Calculated properties

crystal	space group	system	functional	result	experiment
S	I4/mmm	-	OFR2	DOS within ~0.2 eV of EF 0.335 states/eV per atom; ⟨vF⟩ 8.576 10⁵ m/s	-
gurimite (barium orthovanadate)	-	-2% biaxial strain parallel to (0001)	HSE	calculated VBM–CBM gap 5.50 eV	unstrained Ba3V2O8 (rhombohedral, R-3m): optical gap = 4.0 eV (fundamental absorption boundary, optical absorption)
Fe3CoPtNi5	Pm, monoclinic	-	PET-OMat-S (machine-learned potential)	E_f -0.06 eV atom⁻¹	-
Co3Cu2Pd2Ni	P-4m2, tetragonal	-	MACE-MPA-0 (machine-learned potential)	bulk elastic modulus 156 GPa	-
Mn2AlB2 MAB phase	Cmmm	+2.4% biaxial strain in the (100) plane, other dimensions held	optPBE-vdW	DOS within ~0.2 eV of EF 0.530 states/eV per atom; spin polarization ratio near the Fermi energy 50.72 %; largest atomic spin magnetic moment 0.492 μB; E(ε) − E(0) 13.69 meV per atom; mean biaxial stress (tension positive) 9.416 GPa	unstrained Mn2AlB2 (Cmmm): ordered moment = 0.71 μB (for Mn, 1.6 K, neutron powder diffraction)
Li2Ga2SiS6	Cc, monoclinic	-	LMBJ	electron band mass 0.60 m_e	-
UNi4Zn	F-43m, cubic	+1.6% biaxial strain parallel to (001)	LDA+SOC	DOS within ~0.2 eV of EF 1.241 states/eV per atom; E(ε) − E(0) 4.978 meV per atom; mean biaxial stress (tension positive) 3.773 GPa	-
RhPdIn2	Fm-3m	-	GGA-PBEsol	DOS within ~0.2 eV of EF 0.521 states/eV per atom; ⟨vF⟩ 6.618 10⁵ m/s; shear modulus (VRH average) 28.27 GPa; VRH Young's modulus 79.99 GPa; E − E(P4/mmm, form 1) 4.81 meV per atom; Poisson's ratio (Voigt–Reuss–Hill average) 0.415	-